Computed values

In the lab, bulk CdS (P63mc) shows a band gap of 2.45 eV (298 K). Within PBE0@PBE, the (10-10) surface of wurtzite cadmium monosulfide (slab thickness = 14.5 Å) is found to have a calculated band gap of 2.94 eV.
The (10-10) surface of WAl5 [P6_322] (slab thickness = 4.3 Å) was studied in DFT (r2SCAN), where its calculated band gap equals 0.00 eV.
Within DFT (LDA), the (010) surface of TiNbB2 [Amm2] (slab thickness = 8.2 Å) is found to have a calculated band gap of 0.00 eV.
SnPb3 [Cm] was studied in DFT-PBE, where its calculated band gap equals 0.00 eV.
LaSc2S3 [Immm] was studied in WC, where its calculated band gap equals 0.00 eV.
CaMgGe4O10 [P1] was studied in DFT-PBE, where its calculated band gap equals 2.04 eV.
When bulk PbS0.5Se0.5 (alloy, Fm-3m) is measured, the band gap is 0.33 eV (300 K). The (11-20) surface of Pb2SSe [R-3m] (8.5 Å film) was studied in DFT (LDA), where its calculated band gap equals 1.08 eV.
Ba2AlTaO6 [Fm-3m] was studied in GW (G₀W₀@PBE), where its calculated band gap equals 5.23 eV.